DFT results

Crystal  Symmetry  System  Method  Remark  Result
monoclinic Pt8Ba2K  Cm, #8  no spin  r²SCAN  -  mean atomic volume 20.2 Å³/atom
Sb8Se9S3  P-1  -  r²SCAN+rVV10  -  B_0 26 GPa
trigonal Zn7MgO8  P3m1, #156  -  HSE06  -  calculated VBM–CBM gap 2.82 eV
monoclinic Ba6Ga10Al2O25  C2, #5  -  derived from HSE06, and from the study of self-trapping (r²SCAN, with the carrier's self-interaction removed), with any spin-orbit correction  -  calculated band gap (including any spin-orbit correction) minus the self-trapped hole level depth 1.68 eV
hexagonal Hf3AuN2  P63/mmc, #194  (10-12)-oriented surface  r²SCAN  -  work function φ 3.50 eV
AlNb2N3  P63/mmc  -  r²SCAN  -  B_0 316 GPa
Na2Li2Sr2CaSi2N6  Cm  -  PBEsol ΔSCF, scaled to measurement  -  estimated E_abs (Ce³⁺, lowest 4f→5d) 2.67 eV
tetragonal ZrHf2Ge3Sb2Te  P4/nmm, #129  -  r²SCAN+rVV10  -  elongation of the equilibrium morphology 1; flatness of the Wulff construction 1.98; fractional area of the dominant set of symmetry-equivalent faces on the Wulff polyhedron 42 %; mean surface energy of the equilibrium morphology 1.05 J/m2; formation energy at a particle size of 5 nm -0.475 eV atom⁻¹; sphericity Ψ of the equilibrium particle shape 0.87
tetragonal BeGeSb2  I-42d, #122  (112)-oriented surface  r²SCAN+rVV10  may be polar  surface formation energy 0.88 J/m2
monoclinic Cd2Cs2Te2S  C2/m, #12  -  r²SCAN+rVV10  -  ΔE_f -1.01 eV atom⁻¹
tetragonal Ga6InNi8Zr  P4/mmm, #123  -  r²SCAN+rVV10  -  shear modulus μ 64 GPa; Young's modulus 171 GPa
monoclinic Ga3Cu4BTe8  C2, #5  -  r²SCAN+rVV10  -  total magnetic moment per atom 0.00 Bohr magnetons per atom
trigonal Hf2Rb4B7N7F12  P3, #143  -  r²SCAN  -  ΔE_f -2.65 eV atom⁻¹
monoclinic Sn4PbCa3O12  Pm, #6  -  HSE06  -  calculated minimum direct band gap 3.65 eV; bandgap calculated with spin–orbit coupling (SOC) 2.94 eV
triclinic Sn3ZnO7  P-1, #2  (011)-oriented surface  r²SCAN  -  VBM depth below vacuum 7.14 eV
tetragonal ZnNa2SiTe4  I-4, #82  -  r²SCAN+rVV10  -  total magnetic moment per atom 0.00 Bohr magnetons per atom
CaGd3Tb4N8  I4/mmm  -  r²SCAN  -  shear modulus μ 103 GPa; Young's modulus 254 GPa
trigonal Ga3CdY2Ge  P-3m1, #164  (0001)-oriented surface  PET-MAD, on structures that it relaxed and DFT didn't  on (0001), O next to Cd, H to Ge  machine-learned force field (MLFF) energy of side-by-side H2O dissociation products at MLFF-optimized geometries -0.29 eV
orthorhombic Y2LaS4  Cmcm, #63  (130)-oriented surface  r²SCAN  -  work function φ 2.47 eV
tetragonal Sn2Sr5O9  P42/mnm, #136  -  r²SCAN  -  ΔE_f -2.66 eV atom⁻¹
TiIr4Ga3  Im-3m  -  r²SCAN  -  ΔE_f -0.59 eV atom⁻¹
triclinic As4S29  P1, #1  -  HSE06  -  calculated minimum direct band gap 3.31 eV
hexagonal V2TiZnN2  P63/mmc, #194  (0001)-oriented surface  r²SCAN  -  surface formation energy 2.06 J/m2
tetragonal Bi2MnLa  P4/nmm, #129  -  r²SCAN  -  crystallographic density D_x 8.84 g/cm³; energy relative to the most stable decomposition products 36 meV atom⁻¹; cohesion energy 3.57 eV atom⁻¹; density of states at the Fermi energy 0.19 per eV per atom